Computed values

r²SCAN run on AsGaIn₂P₂ (P3m1) finished: calculated min. direct gap = 0.620 eV
GGA-PBEsol run on Ta (Im-3m), 2 GPa finished: DOS near EF (about ±0.2 eV) = 1.288 states/eV per atom, average band velocity magnitude at EF = 6.212 10⁵ m/s, shear modulus (VRH average) = 71.58 GPa, Hill Young's modulus EH = 193.4 GPa, elastic stiffness coefficient c11 = 299.4 GPa, elastic stiffness coefficient c12 = 174.5 GPa; vs measured: Ta (Im-3m) at ambient pressure: shear modulus 70 GPa; Ta (bcc, Im-3m) at ambient pressure: C11 266 GPa, C12 161 GPa; Ta (body-centered cubic, Im-3m) at ambient pressure: Young's modulus 186 GPa (298 K)
PET-OMat-S (machine-learned potential) run on rock-salt AsSc, +1% equibiaxial strain in (001) (remark: without LO-TO splitting) finished: top zone-centre optical mode = 224 cm^-1
WC run on ordered Cd₀.₅Mg₀.₅Te (P3m1) finished: calculated min. direct gap = 1.122 eV
PET-OMat-S (machine-learned potential) run on Si₂TaTi (Cmmm) finished: lowest zone-center optical phonon frequency (negative if imaginary) = -31.81 cm^-1
revPBE+SOC run on SSnTe, isolated sheet (remark: doubtful) finished: work function = 5.40 eV
PET-OMat-S+D3(BJ) (machine-learned potential) run on Sn2SiGeO8 (Pmmm), +1% biaxial strain in the (001) plane finished: E(ε) − E(0) = 3.691 meV atom⁻¹, mean in-plane stress (negative in compression) = 5.425 GPa
DFT-LDA run on O₄Pb₃Sn (I4mm) (remark: doubtful: it includes the strain energy of another functional's geometry) finished: energy relative to the ordered P4mm structure = -13.14 meV atom⁻¹
GGA-PBEsol run on AgCoCuTi (P4mm) (remark: doubtful) finished: average band velocity magnitude at EF = 2.316 10⁵ m/s
SevenNet-0 (machine-learned potential) run on ordered Mg₀.₅Zn₀.₅Se (P4/mmm) finished: bulk modulus B0 = 67 GPa
r2SCAN+D3(BJ) run on S₈TaW₃ (Pmm2), 8 GPa finished: mean atomic volume = 16.5 Å³/atom
GGA-PBEsol run on ordered PbZr₀.₅Ti₀.₅O₃ (P4mm), +1.2% equibiaxial strain in (001) finished: mean atomic volume = 13.5 Å³/atom
DFT-LDA run on HgSe₆Zn₅ (Pm) finished: me* = 0.06 m0
GGA-PBE run on WO3 (Pm-3m), -1% biaxial strain in the (001) plane (remark: without LO-TO splitting) finished: top zone-centre optical mode = 606 cm^-1
rev-vdW-DF2 run on C₃Ta₂Ti (P-3m1) (remark: doubtful: it includes the strain energy of another functional's geometry) finished: formation enthalpy = -0.81 eV atom⁻¹
DFT-LDA run on CaF2-type NiSi₂ finished: mean atomic volume = 12.8 Å³/atom; vs measured: volume 13.17 Å³/atom (diffraction)
GGA-PBE run on ordered InP₀.₅Sb₀.₅ (R3m), in the unit cell of In₂PAs finished: calculated VBM–CBM gap = 0.00 eV
revTPSS run on LuScB2S6 (R-3) (remark: doubtful: the result may have an error that comes from the set-up or the analysis) finished: mean atomic volume = 19.4 Å³/atom
rVV10 run on BiClTe (P6₃mc) (remark: without LO-TO splitting) finished: top zone-centre optical mode = 186 cm^-1
PBE+SOC run on cubic perovskite BaO₃Sn, -1.5% axial strain along [001] at fixed cross-section (remark: doubtful) finished: directional harmonic mean hole mass ⟨1/mh*⟩⁻¹ = 0.972 m0
r2SCAN+rVV10 run on ordered PbS₀.₂₅Se₀.₇₅ (Pmm2) (remark: doubtful) finished: me* = 0.17 m0
PET-OMAD-S+D3(BJ) (machine-learned potential) run on ordered InP₀.₆As₀.₄ (Imm2) finished: formation enthalpy = -0.14 eV atom⁻¹
rev-vdW-DF2 run on N₆NbTi₅ (P-3m1), uniaxial strain ε = +0.75% along [1-100] finished: DOS near EF (about ±0.4 eV) = 0.446 states/eV per atom
GGA-PBE run on CsCl-type AlCo, 5 GPa finished: DOS near EF (about ±0.2 eV) = 0.423 states/eV per atom, average band velocity magnitude at EF = 3.184 10⁵ m/s
TPSS run on ordered HgS₀.₅Te₀.₅ (R-3m), in the unit cell of Pb₂STe finished: DOS near EF (about ±0.2 eV) = 0.653 states/eV per atom, average band velocity magnitude at EF = 4.243 10⁵ m/s
PBE+D3(BJ) run on B3 AlP, +1.2% equibiaxial strain in (110) finished: mean atomic volume = 20.6 Å³/atom
GGA-PBE run on α-Ta2C (P-3m1), -1.2% biaxial strain in the (0001) plane (remark: doubtful) finished: average band velocity magnitude at EF = 4.022 10⁵ m/s
r²SCAN run on CoCuAl2 (P4/mmm), at 4 GPa finished: DOS near EF (about ±0.2 eV) = 0.268 states/eV per atom, average band velocity magnitude at EF = 7.762 10⁵ m/s, spin polarisation near the Fermi level = 3.59 %, largest local magnetic moment (spin contribution) = 0.743 μB
SCAN run on Hf₃N₄ (Fd-3m) finished: calculated VBM–CBM gap = 1.21 eV; vs measured: Hf3N4 (cubic (c-Hf3N4), I-43d): band gap 1.8 eV
GGA-PBE run on TiNbO4 (I-4m2), +2.4% biaxial strain in the (001) plane finished: mean atomic volume = 12.7 Å³/atom
r²SCAN run on Co₂FePd (I4/mmm), -2.4% equibiaxial strain in (001) finished: mean atomic volume = 12.1 Å³/atom
SevenNet-0 (machine-learned potential) run on Au₂Bi (P6₃/mmc) finished: mean atomic volume = 22.6 Å³/atom; vs measured: Au2Bi (Fd-3m): volume 20.87 Å³/atom (diffraction)